{"formula": "Ge2N2S", "sg": "I4/mmm", "xc": "DFT (r2SCAN)", "density of states N(E) averaged over approximately EF ± 0.2 eV [states/eV per atom]": 0.300}
{"formula": "Ga2PSb", "sg": "Cm", "xc": "DFT (r2SCAN)", "formation energy per atom [eV/atom]": -0.3}
{"formula": "WTiZrSnS8", "sg": "P-1", "xc": "HSEsol", "calculated E_gap [eV]": 0.0}
{"formula": "BaPbWO6", "sg": "P312", "xc": "r²SCAN+rVV10", "formation energy per atom [eV/atom]": -2.2}
{"formula": "gallium(III) arsenide", "case": "(110) biaxial strain, ε = +1%", "experiment": "unstrained GaAs (F-43m): volume 22.59 Å³/atom (diffraction)", "xc": "DFT-PBEsol", "average volume per atom [A^3/atom]": 23}
{"formula": "half-Heusler LiAlSn", "xc": "DFT-PBEsol", "bulk modulus K [GPa]": 48}
{"formula": "Ta3Pd", "sg": "Pm-3n", "xc": "vdW-DF-C09", "wavenumber of the lowest-lying optical phonon at the Brillouin zone centre (negative if imaginary) [cm^-1]": 86.91}
{"formula": "quaternary Heusler CrFeCoGa", "sg": "F-43m", "xc": "PET-OMat-S (machine-learned potential)", "GH [GPa]": 69.03, "VRH-averaged elastic modulus E [GPa]": 183.1, "elastic constant C11 [GPa]": 219.5, "elastic constant C12 [GPa]": 153.6, "elastic constant C44 [GPa]": 112.7, "ν_VRH": 0.326}
{"formula": "Rb2CdGeSe4", "sg": "I-42m", "case": "using the K2CdGeSe4 cell parameters", "xc": "DFT-PBEsol", "remark": "without LO-TO splitting", "highest phonon wavenumber at q = 0 (without LO–TO splitting) [cm^-1]": 271}
{"formula": "PtPdNi2Si2", "sg": "P4mm", "xc": "hybrid DFT (HSE06)", "average volume per atom [A^3/atom]": 12}
{"formula": "NaAgF2", "sg": "P21/m", "case": "-1% uniaxial strain along [100]", "xc": "DFT (LDA)", "average volume per atom [A^3/atom]": 12}
{"formula": "Ti3Zn2Ga", "sg": "P4/mmm", "case": "(001) biaxial strain, ε = +0.75%", "xc": "HISS", "average volume per atom [A^3/atom]": 15}
{"formula": "ordered BeCd0.5Zn1.5Te3", "sg": "P3m1", "xc": "DFT-PBEsol", "calculated E_gap [eV]": 1.3}
{"formula": "AuGeTe4", "sg": "C2/m", "xc": "DFT-PBEsol", "density of states N(E) averaged over approximately EF ± 0.2 eV [states/eV per atom]": 0.533, "GH [GPa]": 21.30, "VRH-averaged elastic modulus E [GPa]": 57.89, "ν_VRH": 0.359, "isotropic aggregate VP [km/s]": 3.412, "transverse sound velocity vt of the polycrystalline aggregate [km/s]": 1.599}
{"formula": "BaYF5", "sg": "P4/mmm", "case": "-2.25% biaxial strain in the (001) plane, other dimensions held", "xc": "SevenNet-l3i5 (machine-learned potential)", "energy relative to the unstrained structure [meV/atom]": 11.26, "mean in-plane stress (negative in compression) [GPa]": -5.723}
{"formula": "LaYAuGe", "sg": "Amm2", "xc": "optB86b-vdW", "formation energy per atom [eV/atom]": -0.9}
{"formula": "MnRh2Al3", "sg": "P4/mmm", "case": "(110) biaxial strain, ε = +3%", "xc": "DFT (LDA)", "density of states N(E) averaged over approximately EF ± 0.2 eV [states/eV per atom]": 0.341, "spin polarization around the Fermi energy [%]": -10.80, "largest atomic spin magnetic moment [μ_B]": 2.333}
{"formula": "HgGa7", "sg": "Fm-3m", "xc": "DFT (LDA)", "formation energy per atom [eV/atom]": 0.0}
{"formula": "LiMgVO4", "sg": "Cmcm", "xc": "DFT-PBEsol", "formation energy per atom [eV/atom]": -2.6}
{"formula": "SrLaAg2Sb2", "sg": "P-3m1", "xc": "DFT (r2SCAN)", "remark": "doubtful", "c-axis Drude plasma frequency [eV]": 1.350, "ρλ product along [001] [10⁻¹⁶ Ω m²]": 95.60}
{"formula": "ScBiS3", "sg": "R3c", "xc": "r²SCANh", "calculated lowest direct band-gap energy E_dir [eV]": 2.491}
{"formula": "LaZnSi", "sg": "P63/mmc", "xc": "DFT-PBEsol", "formation energy per atom [eV/atom]": -0.7}
{"formula": "half-Heusler YPdSb", "sg": "F-43m", "case": "-1.2% biaxial strain in the (001) plane", "xc": "MS1", "average volume per atom [A^3/atom]": 23}
{"formula": "RbInSe", "sg": "Cmcm", "xc": "DFT (LDA)", "average volume per atom [A^3/atom]": 32}